compound & symmetry & system & theory & remark & result & observed \\
\hline
intermetallic Au$_5$Ga & R32 & - & DFT (r2SCAN) & - & calculated band-gap energy 0.00 eV & - \\
intermetallic Cu$_6$GaSn & Pmm2 & +1.6% equibiaxial strain in (001) & WC & - & calculated band-gap energy 0.00 eV & - \\
Pb₂TiReO₆ & Fm3̄m & in the Ca₂TiReO₆ lattice & DFT-PBEsol & - & calculated band-gap energy 0.00 eV & - \\
Al$_2$AsSb & R3m & - & DFT-PBE & - & stiffness matrix element C13 28.70 GPa; stiffness matrix element C33 115.0 GPa; stiffness matrix element C44 29.36 GPa & - \\
cubic perovskite barium titanium oxide & - & +1% strain applied along the [110] axis & DFT-PBEsol & - & V/N 12.7 Å³/atom & unstrained BaTiO3 (Pm-3m): volume = 12.87 Å³/atom (diffraction) \\
WTi$_3$C$_4$ (tungsten titanium carbide) & R$\bar{3}$m & -2% equibiaxial strain in (0001) & DFT-PBEsol & - & V/N 9.7 Å³/atom & - \\
YScGa$_4$Al$_2$N$_8$ & I$\bar{4}$m2 & - & rSCAN & - & calculated band-gap energy 2.14 eV & - \\
WO3 & Cmcm & - & DFT (r2SCAN) & - & lattice parameter a 5.467 Å; b-axis length 5.496 Å; lattice parameter c 7.480 Å; density 6.851 g/cc; mean NN distance 1.811 Å; minimum distance from W to its nearest neighbors 1.783 Å & WO3 (P21/c): density = 7.27 g/cm³ (X-ray density) \\
ZrSiC$_2$ & P6$_3$mc & with the lattice vectors of TiSiC$_2$ & optB88-vdW & - & calculated direct band gap 0.871 eV & - \\
intermetallic ScNbMo₂Fe₂ & Imm2 & under uniaxial strain of -1% in the [010] direction & PW91 & - & V/N 15.3 Å³/atom & - \\
antiperovskite lithium oxide bromide & - & - & PBE+D3 & - & V/N 12.1 Å³/atom & volume = 13.35 Å³/atom (diffraction) \\
Sc$_2$Ga$_2$As$_3$N & I4/mmm & with the lattice vectors of Sc$_2$In$_2$As$_3$N & PBEsol+SOC & - & density of electronic states g(E) within roughly 0.2 eV on either side of the Fermi level 0.211 states/eV per atom & - \\
wurtzite AlN & P63mc & - & DFT-PBEsol & - & density 3.230 g/cc; mean NN distance 1.896 Å; lattice parameter a 3.121 Å; lattice parameter c 4.996 Å; min. NN distance for Al 1.896 Å & density = 3.26 g/cm³ (2H), a = 3.112, c = 4.982 Å (300 K) \\
Mo$_2$GeSn & P$\bar{6}$m2 & at 4 GPa & PET-MAD-S 1.6 (machine-learned potential) & - & V/N 16.9 Å³/atom & - \\
KScHf$_2$O$_6$ (potassium scandium hafnium oxide) & Pmm2 & with the lattice vectors of KScTi$_2$O$_6$ & DFT (r2SCAN) & - & electron effective mass m* 0.91 m0 & - \\
PtCoSi$_2$ (platinum cobalt silicide) & Pmc2$_1$ & -2.4% strain applied along the [100] axis & DFT-PBE & - & d$_{max}$ from Co to its first coordination shell 2.860 Å; ⟨ε$_⊥$⟩ 0.886 % & - \\
WCrN$_2$ (tungsten chromium nitride) & P$\bar{3}$m1 & - & DFT-PBEsol & doubtful & density of electronic states g(E) within roughly 0.2 eV on either side of the Fermi level 0.659 states/eV per atom; mean Fermi velocity ⟨v$_F$⟩ 4.521 10⁵ m/s & - \\
neodymium oxide bromide & Cmme & +1.5% strain applied along the [100] axis & PBE0 & - & maximum local spin moment 2.837 μ_B & - \\
Nb$_5$MoC$_3$B$_3$ & P3m1 & at 2.5 GPa & PW91 & - & density of electronic states g(E) within roughly 0.4 eV on either side of the Fermi level 0.437 states/eV per atom & - \\
lanthanum orthoniobate & P$\bar{4}$m2 & - & DFT (LDA) & doubtful & electron effective mass m* 0.62 m0 & - \\
Ti3Nb3C4 & P3m1 & - & DFT-PBE & - & calculated band-gap energy 0.00 eV & - \\
InSbSeTe$_2$ & - & atomically thin sheet, -0.5% equibiaxial in-plane strain & LAK & doubtful & ionisation energy 5.55 eV & - \\
Ga6N5P & Cm & +3% biaxial strain in the (001) plane & GFN1-xTB (tight binding) & - & strain energy 12.05 meV/atom; average of the two in-plane principal stresses (tension taken as positive) 4.263 GPa & - \\
BaSr$_2$Sn$_3$O$_9$ (barium strontium tin oxide) & P$\bar{3}$m1 & - & DFT-PBE & - & frequency of the lowest Γ-point optical mode (negative values denote imaginary frequencies) -132.8 cm-1 & - \\
VSnS$_4$ (vanadium tin sulfide) & P3m1 & - & hybrid DFT (HSE06) & - & calculated band-gap energy 0.27 eV & - \\
BaHfO$_2$S & P4/mmm & - & DFT-PBEsol & doubtful & hole effective mass m$_h$* harmonically averaged over directions 1.450 m0 & - \\
Zr$_2$SSe$_3$ & P3m1 & with the lattice vectors of Sn$_2$SSe$_3$ & GW (G₀W₀@PBE) & - & calculated band-gap energy 0.96 eV & - \\
hexagonal gallium monosulfide & - & - & PBE+D3(BJ) & - & bulk modulus B 34 GPa & bulk modulus = 37 GPa \\
Cd$_4$S$_2$SeTe & Pm & at 1.5 GPa & DFT-PBEsol & - & V/N 27.1 Å³/atom & - \\
CuPt-ordered GaAlAs$_2$ & R3m & +3% strain along [0001], no Poisson relaxation & CHGNet 0.3.0 (machine-learned potential) & without LO-TO splitting & highest-frequency Γ mode without LO–TO splitting 221 cm-1 & - \\
Na2Sb2TeSe3 & Pm & -3% biaxial strain in the (001) plane & DFT-PBEsol & doubtful & average electronic part of the relative permittivity 13.51; long-wavelength index of refraction (isotropic average) 3.675 & - \\
Sr$_2$ZrRuO$_6$ (strontium zirconium ruthenium oxide) & C2/m & -1.5% strain applied along the [100] axis & DFT-PBEsol & - & lattice parameter a 9.623 Å; b-axis length 5.661 Å; lattice parameter c 5.679 Å; density 6.050 g/cc; mean NN distance 2.092 Å; minimum distance from Ru to its nearest neighbors 1.964 Å & - \\